lithium vanadium telluride Li3VTe4 (P-43m, #215) by r²SCAN => formation energy -0.74 eV per atom
C6H4F4Br2As2 (P-1, #2) by r2SCAN+D3(BJ)-ATM => lowest optical phonon at the zone centre (negative if imaginary) 28.51 cm⁻¹, mean electronic relative permittivity 2.982, long-wavelength refractive index (mean over directions) 1.727
MnPd2Au intermetallic (Fm-3m, #225) by GGA-PBEsol => density 12.60 g/cm³, mean distance to the nearest neighbour 2.709 Å, lattice constant a 6.257 Å, mean distance from the Au site to its 8 nearest neighbours 2.709 Å
Zn2Sn2Se3Te (P4mm) by HSE => density of states within about 0.2 eV of the Fermi level 0.098 states/eV per atom
Ge3Si8C (P3m1) by HSE => theoretical band gap 0.00 eV
lanthanum iron scandium selenide La2FeScSe6 (Fm-3m, #225), external pressure of 3 GPa by GGA-PBEsol => density of states within about 0.2 eV of the Fermi level 0.565 states/eV per atom, spin polarisation near the Fermi level -81.16 %, largest spin moment on one atom 0.855 μB
FeCo2Pb intermetallic (Fm-3m, #225) by GGA-PBEsol => density of states within about 0.2 eV of the Fermi level 1.358 states/eV per atom, mean Fermi velocity 1.768 10⁵ m/s, spin polarisation near the Fermi level -72.36 %, shear modulus (Hill average) 34.25 GPa, Young's modulus (Hill average) 95.97 GPa, elastic constant C11 184.6 GPa
BaCa4Te3Se2 (Cm, #8), (010) biaxial strain, ε_∥ = +2.4%, ε_⊥ = 0 by r²SCAN (remark: doubtful) => mean electron effective mass 0.41 electron masses
MnFe intermetallic (Cmmm, #65), ε_biax = -2.4% in the (010) plane by r²SCAN (remark: doubtful: it relaxed to a cell whose proportions differ from the given one's by over 8%) => density of states within about 0.2 eV of the Fermi level 0.858 states/eV per atom, spin polarisation near the Fermi level -61.01 %, largest spin moment on one atom 3.564 μB, energy relative to the unstrained cell 44.59 meV/atom, mean in-plane stress, positive in tension -8.766 GPa
magnesium molybdenum nitride MgMoN2 (P63/mmc, #194), +1.5% shear deformation between [11-20] and [0001] by AM05 => energy relative to the unstrained cell 1.194 meV/atom, shear stress 2.658 GPa
ZrSn3S7Te (P3m1, #156) by rev-vdW-DF2 => formation energy -0.73 eV per atom
TaN (P63/mmc), at 1.5 GPa by MS0 => volume 10.6 Å³ per atom [measured: TaN (P63/mmc) at ambient pressure: volume 9.89 Å³/atom (diffraction)]
Pd4AgGa (Cmmm) by LDA (VWN) => density of states within about 0.2 eV of the Fermi level 0.376 states/eV per atom
GaAlNSb (Pmn21, #31) by r2SCAN+D3(BJ) => lattice constant a 3.131 Å, mean distance to the nearest neighbour 2.098 Å
titanium nickel silicide TiNi2Si3 (R3m, #160), external pressure of 4.5 GPa by GGA-PBEsol => theoretical band gap 0.00 eV
ScMnGe (P4/nmm) by r²SCAN => density 5.349 g/cm³, mean distance to the nearest neighbour 2.713 Å, lattice constant a 3.912 Å, lattice constant c 7.001 Å, shortest distance from Mn to another atom 2.660 Å
C54 titanium digermanide, ε_biax = +1% in the (010) plane by HSE => volume 15.9 Å³ per atom [measured: unstrained TiGe2 (Fddd): volume 15.97 Å³/atom (diffraction)]
cesium osmium bromide CsOsBr6 (R-3m, #166), external pressure of 1 GPa by HSE => volume 35.5 Å³ per atom
magnesium platinum fluoride MgPtF6 (P-31c, #163) by SevenNet-0 (machine-learned potential) => elastic constant C44 36.29 GPa, Poisson's ratio (Hill average) 0.241, longitudinal speed of sound in a polycrystal 3.626 km/s, transverse speed of sound in a polycrystal 2.118 km/s, elastic Debye temperature 298.8 K
C4N5Se3 (P-1, #2), external pressure of 4.5 GPa by r2SCAN+D3(BJ) => volume 12.5 Å³ per atom
Au3Mg4 intermetallic (Immm, #71), in the Au3Ag4 lattice by r²SCAN => mean distance to the nearest neighbour 2.829 Å, mean distance from the Mg site to its 12 nearest neighbours 2.908 Å
zinc platinum oxide Zn2PtO4 (Cmmm, #65) by GGA-PBEsol => formation energy -1.05 eV per atom
iron nickel silicide Fe5Ni6Si (C2/m, #12) by r²SCAN => density of states within about 0.4 eV of the Fermi level 0.592 states/eV per atom, spin polarisation near the Fermi level -48.45 %, largest spin moment on one atom 2.997 μB
C13H17F2N5O2Pt (P-1, #2) by HSE06+D3(BJ) => formation energy -0.27 eV per atom